{"formula": "orthorhombic CaTa₂O₆", "xc": "PBE0", "computed energy gap [eV]": 5.88, "experimental value": "CaTa2O6 (phase not stated): band gap 4.0 eV"}
{"formula": "Bi₂Hg₃S₂Cl₈", "sg": "No. 12", "case": "geometry from r2SCAN plus rVV10 nonlocal correlation", "xc": "evGW0", "computed energy gap [eV]": 4.81, "experimental value": "optical gap 3.26 eV (at an unstated temperature, by optical measurement)"}
{"formula": "columbite CaNb₂O₆", "case": "r2SCAN-optimized structure", "xc": "r²SCANh", "computed energy gap [eV]": 5.09}
{"formula": "alpha-Mg₃Sb₂", "xc": "revPBE", "computed energy gap [eV]": 0.14, "experimental value": "band gap 0.82 eV (0 K)"}
{"formula": "half-Heusler HfPtSn", "xc": "PBE", "computed energy gap [eV]": 0.89}
{"formula": "monazite-type SrSeO₄", "case": "r2SCAN-optimized structure", "xc": "r²SCAN0", "computed energy gap [eV]": 7.14}
{"formula": "spinel HgCr₂Se₄", "xc": "PBE", "computed energy gap [eV]": 0.00, "experimental value": "band gap 0.27 eV (4.2 K, optical absorption edge at liquid helium temperature)"}
{"formula": "vacancy-ordered double perovskite Rb2TeBr6", "sg": "Fm-3m", "case": "on the r2SCAN+rVV10 structure", "xc": "DD-RSH-CAM with spin-orbit coupling", "computed energy gap [eV]": 3.19, "experimental value": "optical gap 2.07 eV (powder, UV-visible absorption edge)"}
{"formula": "2H-SnS₂", "sg": "No. 164", "case": "geometry from r2SCAN plus rVV10 nonlocal correlation", "xc": "G₀W₀@r²SCAN", "computed energy gap [eV]": 2.59, "experimental value": "band gap 2.1 eV (berndtite)"}
{"formula": "pyrite-type RuS₂", "sg": "No. 205", "case": "r2SCAN-optimized structure", "xc": "r²SCANh", "computed energy gap [eV]": 1.53, "experimental value": "band gap 1.4 eV (laurite, approximate value)"}
{"formula": "filled skutterudite CeFe₄P₁₂", "sg": "No. 204", "case": "r2SCAN-optimized structure", "xc": "CAM-B3LYP", "computed energy gap [eV]": 3.44, "experimental value": "band gap 0.1 eV (filled skutterudite, NMR)"}
{"formula": "Na₂Ti₃O₇ (sodium titanium oxide)", "sg": "No. 11", "xc": "r²SCAN0", "computed energy gap [eV]": 6.01, "experimental value": "optical gap 3.7 eV (pristine, undoped, UV-vis diffuse reflectance)"}
{"formula": "SbSBr", "sg": "No. 62", "case": "geometry from r2SCAN plus rVV10 nonlocal correlation", "xc": "HSE06 with spin-orbit coupling", "computed energy gap [eV]": 2.30, "experimental value": "band gap 2.22 eV (SbSI type)"}
{"formula": "antifluorite K₂Te", "case": "geometry from r2SCAN plus rVV10 nonlocal correlation", "xc": "HSE06", "computed energy gap [eV]": 2.97}
{"formula": "orthorhombic CuGeO₃", "sg": "No. 51", "xc": "PBE+D3", "computed energy gap [eV]": 0.81, "experimental value": "optical gap 3.5 eV (roughly, at an unstated temperature, from the absorption edge)"}
{"formula": "Ba₂SmInSe₅ (barium samarium indium selenide)", "sg": "No. 36", "case": "geometry from r2SCAN plus rVV10 nonlocal correlation", "xc": "DD-RSH-CAM", "remark": "4f levels left out", "computed energy gap [eV]": 2.41}
{"formula": "LuCd₄O(BO₃)₃", "sg": "No. 8", "case": "r2SCAN-optimized structure", "xc": "mTASK", "computed energy gap [eV]": 3.91}
{"formula": "calcite-type VBO3", "sg": "R-3c", "case": "on the r2SCAN+U structure", "xc": "HSE06", "computed energy gap [eV]": 2.82}
{"formula": "Tl₂Cu₂SnS₄ (thallium copper tin sulfide)", "sg": "No. 72", "case": "r2SCAN-optimized structure", "xc": "r²SCAN0", "computed energy gap [eV]": 1.87, "experimental value": "band gap 1.4 eV (powder)"}
{"formula": "K₃Cr₂P₃S₁₂", "sg": "No. 14", "xc": "optB86b-vdW", "remark": "it relaxed far from the starting structure", "computed energy gap [eV]": 1.52}
{"formula": "olivine-type Cd₂GeO₄", "sg": "No. 62", "xc": "PBE", "computed energy gap [eV]": 1.10, "experimental value": "band gap 3.15 eV (indirect)"}
{"formula": "KInS₂ (potassium indium sulfide)", "sg": "No. 15", "xc": "AM05", "computed energy gap [eV]": 2.18}
{"formula": "Cs4Ge(P2Se6)2", "sg": "Pca21", "case": "on the r2SCAN+rVV10 structure", "xc": "HSE06 with spin-orbit coupling", "computed energy gap [eV]": 2.09, "experimental value": "Cs4Ge(P2Se6)2 (orthorhombic): band gap 2.0 eV"}
{"formula": "MnI2", "sg": "P-3m1", "case": "on the r2SCAN+U+rVV10 structure", "xc": "TASK", "computed energy gap [eV]": 3.20, "experimental value": "MnI2 (P-3m1): band gap 4.4 eV (film, 1 layer, scanning tunnelling microscopy and spectroscopy)"}